Calculated properties

monoclinic As₂Te₃, +1% [001] uniaxial strain
functional: rev-vdW-DF2
mean atomic volume: 28.9 A^3/atom
experiment: unstrained As2Te3 (C2/m): volume 28.45 Å³/atom (diffraction)

CaAgTeF in No. 129
functional: DFT (r2SCAN)
conduction-band effective mass: 0.26 m_e

ScPtAuAl in No. 216
functional: MACE-MPA-0 (machine-learned potential)
remark: without LO-TO splitting
highest-frequency Γ mode without LO–TO splitting: 238 cm^-1

Cd₂SiGeO₆ in No. 148, R-3 atomic arrangement with 100% mixed pairs
functional: DFT (r2SCAN)
mean atomic volume: 10.9 A^3/atom